First-principles data

DFT (r2SCAN) predicts that a sheet of PtSe (on the lattice of PtTe) has a work function of 5.38 eV. DFT-LDA gives Cs₂AuTlI₆ (space group P4/mmm) (at 4 GPa) a theoretical bandgap energy of 0.00 eV. DFT (PBEsol) gives a sheet of GeBi2Te4 (+1% uniaxial strain along a shortest lattice vector) (remark: doubtful) an ionisation energy of 4.66 eV. DFT (PBE) predicts that LiNd₂AgAs₄ (space group P4̄m2) has a unit-cell edge length a of 4.015 angstrom, a unit-cell parameter c of 10.53 angstrom, a density ρ of 6.878 g/cm³ and an average nearest-neighbor distance of 2.811 angstrom. hybrid DFT (HSE06) predicts that a sheet of WMoTe₄ (+0.8% biaxial strain in its plane) has a theoretical bandgap energy of 1.46 eV. DFT-LDA predicts that K₆MnSe₄ (space group P6₃mc) (no spin) (remark: doubtful: it includes the strain energy of another functional's geometry) has an E − EFM (FM-initialized reference) of 2177 meV per Mn atom. HSE06@PBE predicts that BiOI (bismuth oxyiodide) (space group Pnma) has a theoretical minimum direct energy gap of 2.946 eV. In the lab, BiOI (P4/nmm) shows a smallest direct gap of 1.94 eV (298 K, optical absorption). DFT (PBE) predicts that Pb₂GeSiO₈ (space group Cmm2) has a formation energy per atom of -1.28 eV/atom. DFT (PBE) gives a sheet of Mg₂SiSe₆S (remark: doubtful) an electron affinity χ of 4.67 eV. DFT (r2SCAN) predicts that tetragonal lanthanum oxychloride (space group P4/nmm) (remark: without LO-TO splitting) has a highest phonon wavenumber at q = 0 (without LO–TO splitting) of 464 1/cm. DFT-LDA predicts that TaTi₂PdSi₄ (space group Pmmm) has a D(E) averaged from about 0.2 eV below to about 0.2 eV above EF of 0.704 states/eV per atom. DFT (PBEsol) predicts that Ag₃Cu₅O₄ (space group C2) has a me* of 1.13 m_0. DFT (PBE) gives MgAgAs-type LuAuSn (at 3 GPa) (remark: without LO-TO splitting) a highest phonon wavenumber at q = 0 (without LO–TO splitting) of 144 1/cm. DFT (r2SCAN) predicts that TaVCN (space group P31m) (+1.5% uniaxial strain along [11-20], other dimensions held) has a D(E) averaged from about 0.4 eV below to about 0.4 eV above EF of 0.612 states/eV per atom, an elastic strain energy of 3.871 meV/atom and a longitudinal stress in uniaxial tension (+) or compression (−) of 8.202 GPa. DFT (PBEsol) predicts that MgLa₃ (space group Pm3̄m) has a lowest zone-center optical phonon frequency (negative if imaginary) of 35.62 1/cm. DFT (r2SCAN) gives K₂SnBr₆ (potassium hexabromostannate) (space group P2₁/c) a theoretical bandgap energy of 2.22 eV. DFT (PBE) gives HfNiSi2 (space group Pmn21) a D(E) averaged from about 0.2 eV below to about 0.2 eV above EF of 0.294 states/eV per atom. PET-OMat-S (machine-learned potential) gives InGaN₂ (space group P4̄m2) (-1% uniaxial strain along [100]) a V/N of 13.7 A^3/atom. DFT (PBE) gives Co₄HfZrSi₄ (space group C2/m) (-1% biaxial strain in the (100) plane) a V/N of 13.3 A^3/atom. PBE+U gives cubic lead titanate a V/N of 12.7 A^3/atom. When PbTiO3 (P4mm) is measured, the volume is 12.63 Å³/atom (diffraction). PBE+D3(BJ) gives WMoS2Se2 (space group P3m1) (-1% biaxial strain in the (0001) plane) a unit-cell edge length a of 3.181 angstrom, a unit-cell parameter c of 24.96 angstrom, a density ρ of 7.617 g/cm³, an average nearest-neighbor distance of 2.441 angstrom, a shortest Mo–neighbor distance in the first coordination shell of 2.397 angstrom and a first-shell Mo bond distance (max.) of 2.517 angstrom. DFT (PBE) predicts that ZnTe (zinc telluride) has a K0 of 44 GPa. Measurements on it find a bulk modulus of 52 GPa (zincblende, powder, high-pressure XRD). hybrid DFT (HSE06) predicts that CaCdSSe (space group Pmm2) has a theoretical bandgap energy of 2.68 eV. DFT (r2SCAN) predicts that Cd2SSe (space group P-4m2) (+1.2% shear strain between [100] and [001]) has a theoretical minimum direct energy gap of 1.280 eV. MACE-MPA-0 (machine-learned potential) predicts that RhCo3Pt (space group R3m) has a lowest zone-center optical phonon frequency (negative if imaginary) of 55.97 1/cm. GW (G₀W₀@PBE) gives wurtzite aluminum phosphide (space group P6₃mc) a theoretical minimum direct energy gap of 3.312 eV. Measurements on AlP (cubic, F-43m) find a smallest direct gap of 3.6 eV (4.2 K, at Γ point). PBE+D3(BJ) predicts that TaMo₃S₈ (space group P6̄m2) (+1.5% biaxial strain in the (0001) plane) has a unit-cell edge length a of 3.235 angstrom, a unit-cell parameter c of 23.92 angstrom, a density ρ of 5.554 g/cm³, an average nearest-neighbor distance of 2.427 angstrom, a shortest Mo–neighbor distance in the first coordination shell of 2.418 angstrom and a first-shell Mo bond distance (max.) of 2.419 angstrom. revPBE+D3(BJ) gives GeSiO₄ (space group Cmmm) (+1.5% biaxial strain in the (001) plane) a lowest zone-center optical phonon frequency (negative if imaginary) of 173.2 1/cm. GFN1-xTB (tight binding) predicts that ZrSe₂ (zirconium diselenide) (space group P4₂/nmc) has a theoretical minimum direct energy gap of 0.541 eV. In experiments on ZrSe2 (P-3m1), the smallest direct gap is 1.61 eV. PET-MAD-S 1.6 (machine-learned potential) gives Cd5Zn3S7Se (space group R3m) a stiffness matrix element C44 of 16.70 GPa, a Poisson's ratio (Voigt–Reuss–Hill average) of 0.356, a vL (polycrystal) of 4.350 km/s, a transverse wave speed cT in a polycrystalline solid of 2.058 km/s and an elastic Debye temperature θD of 240.7 K. DFT (PBEsol) predicts that SnGe₃S₂Se₂ (space group Pm) has a me* of 0.21 m_0. DFT (PBEsol) predicts that CePdGa₆ (space group P4/mmm) (-3% biaxial strain in the (100) plane) has a V/N of 17.7 A^3/atom.